Computed values

compound	symmetry	system	theory	remark	result	measured
Cs2SnI6	Fm-3m	-1% uniaxial strain along [001]	DFT (PBEsol)	-	strain energy 0.070 meV atom⁻¹; longitudinal stress in uniaxial tension (+) or compression (−) -0.072 GPa	-
Li₄LaNbN₄	P2/m, #10	-	DFT (PBEsol)	-	enthalpy of formation -0.94 eV/atom	-
IrAuZn₂Ge₂	R3m, #160	-	PET-OMat-S (machine-learned potential)	-	C44 12.69 GPa; ν_VRH 0.417; vL (polycrystal) 3.442 km/s; speed of sound (shear waves, polycrystal) 1.301 km/s; elastic Debye temperature θD 166.2 K	-
CdMg₃O₄	Amm2, #38	-	HSE06@PBE	-	calculated band gap 3.23 eV	-
Ru2GeSi	P21	+0.5% biaxial strain in the (001) plane	r²SCAN+rVV10	-	calculated Eg (direct) 0.338 eV	unstrained RuSi0.5Ge0.5 (alloy, P213): band gap = 0.2 eV (electrical transport)
SrPbCuO₃	Imm2, #44	at 5 GPa	DFT (PBEsol)	-	a-axis lattice constant 3.436 Å; b 3.890 Å; c 12.51 Å; density ρ 8.070 g cm⁻³; mean nearest-neighbour (NN) spacing 2.107 Å; distance from strontium to the closest atom in its first coordination shell 2.467 Å	-
GeSb₂P₂I₂	R3m, #160	-	DFT (PBE)	-	enthalpy of formation 0.09 eV/atom	-
Ag₅AuIn₂	C222, #21	-0.8% uniaxial strain along [010]	PET-OMat-S (machine-learned potential)	-	cell volume per atom 19.0 Å³/atom	-
ZrNb₄C₂N₃	R3m, #160	-	DFT (PBEsol)	-	a-axis lattice constant 3.143 Å; c 38.56 Å; density ρ 7.989 g cm⁻³; mean nearest-neighbour (NN) spacing 2.202 Å; distance from niobium to the closest atom in its first coordination shell 2.179 Å; longest Nb–neighbour distance in the first coordination sphere 2.253 Å	-
Sn₂GeSiSe₈	Cmm2, #35	-	DFT (PBE)	-	density of states within about 0.4 eV of the Fermi energy 0.414 states/eV per atom	-
Mg4ZnO5	R-3m	-1.5% uniaxial strain along [0001]	DFT (PBEsol)	-	cell volume per atom 9.3 Å³/atom	-
CoCu₃	R3̄m, #166	-	DFT (PBEsol)	-	a-axis lattice constant 2.489 Å; c 24.78 Å; density ρ 9.353 g cm⁻³; mean nearest-neighbour (NN) spacing 2.489 Å; distance from copper to the closest atom in its first coordination shell 2.489 Å; longest Cu–neighbour distance in the first coordination sphere 2.527 Å	-
Ta₃Mo₅	Pmmm, #47	-	DFT (PBEsol)	-	density of states within about 0.2 eV of the Fermi energy 0.537 states/eV per atom	-
zincblende zinc oxide	-	-1.5% biaxial strain in the (110) plane	Tersoff (force field)	without LO-TO splitting	ω_max(Γ) 702 cm^-1	ZnO (P63mc): highest zone-centre phonon = 552 cm⁻¹ (the silent B1 mode, at 10 K, by inelastic neutron scattering, on a single crystal)
TaNbNi2Al4	Cm	at 7.5 GPa	LAK	-	density of states within about 0.2 eV of the Fermi energy 0.703 states/eV per atom	-
LuAlN₂	P4/mmm, #123	on the lattice of ScAlN2	PET-OMat-S (machine-learned potential)	-	bulk modulus B0 294 GPa	-
SnGeO₄	P4̄2₁m, #113	-	DFT (r2SCAN)	-	enthalpy of formation -1.80 eV/atom	-
Ge₂Ga₂Te₅	P3̄m1, #164	+2.4% biaxial strain in the (0001) plane	rev-vdW-DF2	-	a-axis lattice constant 4.220 Å; density ρ 6.183 g cm⁻³; mean nearest-neighbour (NN) spacing 2.871 Å	-
SiZr₂NbO₈	P4̄m2, #115	-	MACE-MPA-0 (machine-learned potential)	without LO-TO splitting	ω_max(Γ) 713 cm^-1	-
Mg₄HfTiO₈	C2/m, #12	-	DFT (r2SCAN)	doubtful	electron band mass 2.02 mₑ	-
Ho₉Cr₄Pd	P6₃/mmc, #194	-	DFT (PBE)	-	a-axis lattice constant 9.195 Å; c 9.250 Å	-
MgZn₃Te₄	I4̄2m, #121	+0.8% uniaxial strain along [110]	DFT (PBEsol)	-	mean strain normal to the load axis -0.244 %	-
Pt₃Pd₃GeSi₂	Amm2, #38	-1.2% biaxial strain in the (001) plane	rSCAN	-	cell volume per atom 14.8 Å³/atom	-
Cu₃PAs	P6̄m2, #187	-	DFT (PBEsol)	-	cell volume per atom 16.8 Å³/atom	-